DFT results

| crystal | symmetry | system | measured | theory | theoretical smallest direct gap [eV] |
|---|---|---|---|---|---|
| orthorhombic perovskite LaScO₃ | - | (100)-oriented surface, 8.6 Å slab | bulk LaScO3 (Pnma): band gap 6.0 eV (onset of optical conductivity) | PBEsol | 3.672 |
| tetradymite-type Sb₂SeTe₂ | - | 2D sheet, 3-layer | bulk Sb2SeTe2 (R-3m): band gap 0.34 eV (296 K, optical transmission) | PBEsol+D3(BJ) | 0.234 |
| rock salt LiF | - | (001)-oriented surface, 4.0 Å slab | bulk LiF (Fm-3m): band gap 13.6 eV (direct) | HSE06@PBE | 8.789 |
| Cs₅Sr₂BiSb₂ | I4mm | - | - | PBE | 0.166 |
| Hg₂Zn₃S₅ | - | film, in (11-20) orientation,, approximately 8 Å thick, indexed in the ordered unit cell, with Te on the outermost S sites | - | PBE0@PBE | 3.076 |
| InGaAl₂P₄ | Cm | (010)-oriented surface, 9.9 Å slab | - | PBE | 1.391 |
| fluorite-type BaCl₂ | - | (111)-oriented surface, 12.5 Å slab | - | PBEsol | 5.567 |
| LiGaS₂ | I-42d | (110)-oriented surface, 10.0 Å slab | bulk LiGaS2 (Pna21): band gap 4.15 eV | HSE06@PBE | 3.817 |
| Ga₂TeSe | P3m1 | - | GaTe0.5Se0.5 (alloy, monoclinic, C2/m): band gap 1.8 eV (nanostructure, photoluminescence) | HSE06@PBE | 0.774 |
| MgO | - | film, in (110) orientation,, t ≈ 14 Å, outermost Mg atoms replaced with Zn | - | LDA | 1.252 |
| LiInS₂ | - | film, in (11-20) orientation,, approximately 8 Å thick, indexed in the ordered unit cell, with O on the outermost S sites | - | PBEsol | 2.413 |
| 6H-ZnS | - | (10-10)-oriented surface, 7.8 Å slab | bulk ZnS (6H, P63mc): band gap 3.84 eV | HSE06@PBE | 1.990 |